Computed values

DFT-LDA run on NaPb3 (P4/mmm, #123), -2.25% biaxial strain in the (110) plane finished: average volume per atom = 26 Å^3/atom; vs experimental value: unstrained NaPb3 (Pm-3m): volume = 28.93 Å³/atom (diffraction)
DFT (PBEsol) run on ordered Sn0.5Ge0.5O2 (P-421m, #113) finished: average volume per atom = 11 Å^3/atom
DFT (PBE) run on B2 CoGa (Pm-3m) finished: crystal density = 8.845 g/cm³, mean NN distance = 2.503 Å, lattice constant a = 2.891 Å, mean Ga-site bond distance (CN = 8) = 2.503 Å; vs experimental value: a = 2.86 Å (B2)
HSE06@PBE run on Al3B5N8 (Pmm2, #25) finished: computed minimum direct energy gap = 4.826 eV
DFT (PBE) run on wurtzite Si0.5Ge0.5, -3% uniaxial strain along [11-20] finished: wavenumber of the lowest-lying optical phonon at the Brillouin zone centre (negative if imaginary) = 70.01 1/cm
DFT (PBEsol) run on BN, sheet finished: E_vac − E_CBM = 1.3 eV
optB88-vdW run on CuCd (Pm-3m, #221), +0.5% biaxial strain in the (001) plane finished: average volume per atom = 16 Å^3/atom
SevenNet-l3i5 (machine-learned potential) run on Hg3AsSe4I, sheet, +0.5% biaxial strain in its plane finished: ΔE vs. the undeformed cell = 0.194 meV/atom, mean in-plane 2D stress (positive = tensile) = 0.106 N/m
PBE+D3(BJ) run on ordered VS0.5Se1.5 (P3m1, #156) finished: average volume per atom = 19 Å^3/atom
DFT (PBEsol) run on In6P5As (Pm, #6), +3% biaxial strain in the (001) plane finished: longest In–neighbour distance in the first coordination sphere = 2.657 Å, ε⊥ (normal to the (001) plane) = -1.747 %
DFT (PBEsol) run on TiNbAlC (P-6m2), P-6m2 order with 0% unlike pairs finished: density of states within about 0.4 eV of the Fermi energy = 0.367 states/eV per atom, energy relative to the P-3m1 ordering = 2.606 meV/atom
PET-MAD-S 1.6 (machine-learned potential) run on CaCdF4 (P4/mmm, #123) finished: average volume per atom = 13 Å^3/atom
HSE06 hybrid DFT run on ordered CdS0.2Se0.8 (R3m, #160), +3% biaxial strain in the (001) plane finished: computed minimum direct energy gap = 1.451 eV
DFT (PBE) run on ordered Ba0.5Sr0.5FCl (Imma, #74) finished: directionally averaged hole effective mass (harmonic mean) = 1.537 m₀
mBJ run on Ca2BiNbO6 (I4/m, #87) finished: directionally averaged hole effective mass (harmonic mean) = 0.463 m₀
DFT (PBEsol) run on TiTaAl4 (Amm2, #38) finished: formation enthalpy = -0.3 eV per atom
MEAM (force field) run on MnCoNi2 (Pmmm), -1.5% uniaxial strain along [001] finished: average volume per atom = 11 Å^3/atom
DFT (PBE) run on MgNb2O6 (P-421m, #113), +2.25% uniaxial strain along [110] finished: average volume per atom = 12 Å^3/atom; vs experimental value: unstrained MgNb2O6 (Pbcn): volume = 11.31 Å³/atom (diffraction)
DFT (PBEsol) run on GaAlNP (P3m1, #156), +2.4% uniaxial strain along [11-20] finished: average volume per atom = 16 Å^3/atom
PET-OMat-S (machine-learned potential) run on V6SnSb (Pm-3, #200), -2% biaxial strain in the (110) plane finished: ΔE vs. the undeformed cell = 8.361 meV/atom, mean biaxial stress (tension positive) = -4.631 GPa
rev-vdW-DF2 run on ThIr2Si2 (P4/nmm, #129), +3% biaxial strain in the (001) plane finished: density of states within about 0.2 eV of the Fermi energy = 0.534 states/eV per atom
DFT (PBEsol) run on TiBiFe2O6 (R3, #146), +2.4% uniaxial strain along [1-100] (remark: not the ground state) finished: density of states within about 0.2 eV of the Fermi energy = 0.573 states/eV per atom, spin polarization ratio near the Fermi energy = -99.31 %, highest spin moment of any atom = 3.484 μ_B, ΔE vs. the undeformed cell = 2.940 meV/atom, applied uniaxial stress (σ > 0 for tension) = 3.454 GPa
PET-OMat-S (machine-learned potential) run on SbGaPAs (P3m1) finished: C11 = 93.01 GPa, C12 = 29.18 GPa, C13 = 4.85 GPa, C33 = 17.10 GPa, C44 = -5.03 GPa
PBE+D3(BJ) run on Ga3AlP3As (Cm), +3% biaxial strain in the (001) plane finished: directionally averaged hole effective mass (harmonic mean) = 0.180 m₀